4H-silicon (P6_3/mmc) by PET-MAD-S 1.6 (machine-learned potential) => volume 20 Å^3/atom [experimental value: Si (Fd-3m): volume 20.02 Å³/atom (diffraction)]
AgInTe2 (P-4m2), at 1.5 GPa by DFT-PBEsol => volume 33 Å^3/atom [experimental value: AgInTe2 (I-42d) at ambient pressure: volume 33.02 Å³/atom (diffraction)]
PbTiO3 (Amm2), -1% biaxial strain in the (001) plane by DFT-PBE => volume 13 Å^3/atom [experimental value: unstrained PbTiO3 (P4mm): volume 12.62 Å³/atom (298 K, diffraction)]
W7Mo intermetallic (P-4m2), uniaxial [110] strain of +1% by DFT-r2SCAN => volume 16 Å^3/atom